We ran r2SCAN+U on MnPaReO6 in P-31c and found that its calculated direct band gap is 0.49 eV and its calculated band gap with SOC is 0.38 eV.

When NaPdF4 in P21/c is calculated with HSE06 hybrid DFT, the calculated direct band gap is 2.73 eV.

When C36H42O2 in P-1 is calculated with HSE06 hybrid DFT, the calculated direct band gap is 2.66 eV and the calculated band gap with SOC is 2.62 eV.

We ran r2SCAN+rVV10 on tetragonal Cs₂SrCaSb₂ in P4̄m2 and found that its calculated direct band gap is 2.01 eV and its calculated band gap with SOC is 1.87 eV.

We ran HSE06 hybrid DFT on monoclinic Bi₂O₂S in C2/c and found that its calculated direct band gap is 2.24 eV, its calculated band gap with SOC is 1.83 eV and its calculated spin-orbit-corrected direct band-gap energy is 1.90 eV.

We ran r2SCAN+rVV10 on chalcopyrite MgSnSb₂ and found that its calculated direct band gap is 0.80 eV and its calculated band gap with SOC is 0.62 eV.

When triclinic C₁₆H₂₂ORu in P1̄ is calculated with HSE06 hybrid DFT, the calculated direct band gap is 4.51 eV and the calculated band gap with SOC is 4.50 eV.

When trigonal CsAgNiCl₆ in P312 is calculated with HSE06 hybrid DFT, the calculated direct band gap is 1.41 eV.

When monoclinic K₂LiBO₃ in C2 is calculated with HSE06 hybrid DFT, the calculated direct band gap is 5.54 eV and the calculated band gap with SOC is 5.52 eV.

When triclinic C₉H₂₂ClNO₆ in P1̄ is calculated with HSE06 hybrid DFT, the calculated direct band gap is 7.43 eV and the calculated band gap with SOC is 7.43 eV.

When ScAl3C3 in P63/mmc is calculated with HSE06 hybrid DFT, the calculated direct band gap is 2.31 eV and the calculated band gap with SOC is 0.74 eV.

When monoclinic C₁₉H₁₀ClNO₄ in Cc is calculated with HSE06 hybrid DFT, the calculated direct band gap is 1.98 eV and the calculated band gap with SOC is 1.98 eV.

We ran HSE06 hybrid DFT on monoclinic Cs₂ZnFe₃F₁₂ in C2/m and found that its calculated direct band gap is 1.24 eV.

We ran HSE06 hybrid DFT on monoclinic CsSmSnS₃ in P2₁/m (remark: 4f levels left out) and found that its calculated direct band gap is 1.83 eV, its calculated band gap with SOC is 1.74 eV and its calculated spin-orbit-corrected direct band-gap energy is 1.81 eV.

We ran HSE06 hybrid DFT on tetragonal NaZnPSe₄ in I4̄ and found that its calculated direct band gap is 3.11 eV and its calculated band gap with SOC is 2.91 eV.

When monoclinic ZnIrCl₆ in C2 is calculated with HSE06 hybrid DFT, the calculated direct band gap is 0.83 eV.

When monoclinic CsMnPO₃F₃ in P2₁ is calculated with HSE06 hybrid DFT, the calculated direct band gap is 3.89 eV.

We ran HSE06 hybrid DFT on rhombohedral NaSr₃BiO₆ in R3̄c and found that its calculated direct band gap is 3.71 eV, its calculated band gap with SOC is 3.56 eV and its calculated spin-orbit-corrected direct band-gap energy is 3.73 eV.

When monoclinic Sr₂LaPaAs₄ in P2/m is calculated with HSE06 hybrid DFT, the calculated direct band gap is 0.76 eV, the calculated band gap with SOC is 0.64 eV and the calculated spin-orbit-corrected direct band-gap energy is 0.67 eV.

We ran HSE06 hybrid DFT on monoclinic Gd₂SeCl₄ in C2/c and found that its calculated direct band gap is 4.03 eV.

When Ca3Fe2O5Br2 in I4/mmm is calculated with HSE06 hybrid DFT, the calculated direct band gap is 3.72 eV.

We ran r2SCAN+rVV10 on triclinic Y₆IrBr₁₀ in P1̄ and found that its calculated direct band gap is 0.19 eV and its calculated band gap with SOC is 0.08 eV.

When RbPdF5 in Imma is calculated with HSE06 hybrid DFT, the calculated direct band gap is 2.08 eV and the calculated band gap with SOC is 2.09 eV.

When monoclinic KEuSiS₄ in P2₁/m is calculated with HSE06 hybrid DFT, the calculated direct band gap is 0.40 eV. When KEuSiS4 (P21) is measured, the band gap is 1.72 eV.

When trigonal LiSrUBr₆ in P3̄1c is calculated with HSE06 hybrid DFT, the calculated direct band gap is 3.24 eV.

We ran HSE06 hybrid DFT on NaGdO2 in I41/amd and found that its calculated direct band gap is 5.44 eV.

When RbCuZnS2 in Cmme is calculated with HSE06 hybrid DFT, the calculated direct band gap is 3.42 eV and the calculated band gap with SOC is 3.35 eV.

When tetragonal CsAgMgTe₂ in I4̄m2 is calculated with HSE06 hybrid DFT, the calculated direct band gap is 2.56 eV, the calculated band gap with SOC is 2.32 eV and the calculated spin-orbit-corrected direct band-gap energy is 2.32 eV.

When orthorhombic CsIn₂Cl₃ in Pmc2₁ is calculated with HSE06 hybrid DFT, the calculated direct band gap is 2.80 eV and the calculated band gap with SOC is 2.25 eV.

When BaSnS3 in Cmcm is calculated with HSE06 hybrid DFT, the calculated direct band gap is 0.85 eV, the calculated band gap with SOC is 0.84 eV and the calculated spin-orbit-corrected direct band-gap energy is 0.84 eV.

We ran HSE06 hybrid DFT on trigonal RbNaAsH in P3m1 and found that its calculated direct band gap is 1.82 eV and its calculated band gap with SOC is 1.45 eV.

We ran HSE06 hybrid DFT on orthorhombic RbLiNd₂Se₄ in Cmcm (remark: 4f levels left out) and found that its calculated direct band gap is 2.28 eV.